First-principles data

When ZrTi2O (Cmmm) is calculated with r²SCAN, the mean atomic volume is 14.8 A^3/atom. We ran r²SCAN on NaRuO4 (I4_1/a) and found that its mean atomic volume is 13.4 A^3/atom. We ran r²SCAN on L10 MnGa (P4/mmm) and found that its mean atomic volume is 14.1 A^3/atom. When Ba2Nb2O7 (Cmcm) is calculated with r²SCANh, the mean atomic volume is 14.6 A^3/atom. We ran r²SCAN on Mn3Fe13 (Amm2) and found that its mean atomic volume is 12.1 A^3/atom. We ran r²SCAN on Ni2In3 (P-3m1) and found that its mean atomic volume is 17.6 A^3/atom. When it is measured, the volume is 17.65 Å³/atom (diffraction). We ran r²SCAN on SrY4Mg5 (P4/mmm) and found that its mean atomic volume is 29.3 A^3/atom. When CaRuO4 (Pbcn) is calculated with r²SCAN, the mean atomic volume is 13.2 A^3/atom. We ran r²SCAN on YCo6P4 (P-6m2) and found that its mean atomic volume is 11.7 A^3/atom. We ran r²SCAN on cubic perovskite BaBiO3 and found that its mean atomic volume is 16.7 A^3/atom. Measurements on BaBiO3 (C2/m) find a volume of 16.42 Å³/atom (diffraction). When TiMoN2 (Pmmn) is calculated with r²SCANh, the mean atomic volume is 9.6 A^3/atom. When PtSbTe (P2_13) is calculated with r²SCAN+rVV10, the mean atomic volume is 23.8 A^3/atom. When Zr5Ni4Al (P4/m) is calculated with r²SCAN, the mean atomic volume is 17.0 A^3/atom. We ran r²SCAN on Ti3Tc2Sn (P4/mmm) and found that its mean atomic volume is 16.1 A^3/atom. We ran r²SCAN on Hf2PdH2 (I4/mmm) and found that its mean atomic volume is 12.5 A^3/atom. We ran r²SCAN on Fe3GaSi2 (P6/mmm) and found that its mean atomic volume is 13.5 A^3/atom.